Simulation summary

formula; space group; system; functional; result; lab value
iron fluoride FeF3; P4_12_12, tetragonal; -; r2SCAN+U; "crystallographic density D_x 3.17 g/cm³; E_compound − E_competing phases 191 meV atom⁻¹"; FeF3 (D0_12, R-3c): density = 3.52 g/cm³
Sr7LaGe2V6O24; R-3m, rhombohedral; double counting: following, bands: r2scan, kelvin: 600; r2SCAN+DMFT at 600 K; percentage of magnetic-ion-derived states at the poorer edge of the DMFT gap E_g, reported as 0 if E_g is zero or set by a wide band 0.00 %; -
VPdGe; Pnma; -; r²SCAN; cell volume per atom 15 A^3/atom; -
Y-Ir-Pd-Zn compound YIrPdZn; P6_3mc, hexagonal; -; a learned potential, on a structure that the potential relaxed and DFT didn't; "volume after relaxation with a machine-learning interatomic potential instead of DFT 17.96 A^3/atom; MLIP formation energy (MLIP-relaxed structure, no DFT relaxation) -0.640 eV atom⁻¹; MLIP energy above competing phases (MLIP-relaxed structure, no DFT relaxation) 142 meV atom⁻¹"; -
calcium palladium telluride Ca2Pd2Te; R-3m, rhombohedral; -; r²SCAN; "shear modulus 25 GPa; modulus of elasticity 65 GPa"; -
InCr4GeC2 (10-14) surface; P6_3/mmc, hexagonal; -; r²SCAN; vacuum work function 4.2 eV; -
HfPtTeSe6; P2/m, monoclinic; -; r2SCAN+rVV10; E_form -0.6 eV atom⁻¹; -
thiospinel Ti2CuS4; Fd-3m, cubic; -; r²SCAN; cell volume per atom 18 A^3/atom; volume = 17.89 Å³/atom (293 K, diffraction)
copper vanadium sulfide Cu3VS3; P6_3/mmc, hexagonal; -; r2SCAN+rVV10; "crystallographic density D_x 4.82 g/cm³; E_compound − E_competing phases 361 meV atom⁻¹; E_coh per atom 4.10 eV atom⁻¹; N(E_F) 0.41 per eV per atom"; -
CaCl2; Pbca; -; HSE06; calculated smallest direct band-gap energy E_g,dir 7.10 eV; CaCl2 (Pnnm): band gap = 10.5 eV (single crystal, XPS and quantum yield)
sodium zirconium titanium selenide NaZr2TiSe6; P-31m, trigonal; -; r²SCAN; E_form -1.5 eV atom⁻¹; -
yttrium gold sulfide YAu3S3; Im-3, cubic; -; r2SCAN+rVV10; cell volume per atom 23 A^3/atom; -
sodium strontium vanadium oxide NaSrVO4; Cmcm, orthorhombic; -; r²SCAN; cell volume per atom 15 A^3/atom; -
yttrium tin selenide Y2SnSe4; R-3m, rhombohedral; -; r²SCAN; "shear modulus 13 GPa; modulus of elasticity 33 GPa"; -
Rb2Ni(SO4)2·6H2O; P2_1/c, monoclinic; -; r²SCAN; "crystallographic density D_x 2.62 g/cm³; E_compound − E_competing phases -10 meV atom⁻¹; E_coh per atom 3.94 eV atom⁻¹"; -
lithium holmium sulfide LiHo3S4; Pm-3m, cubic; -; r²SCAN; bulk modulus K 94 GPa; -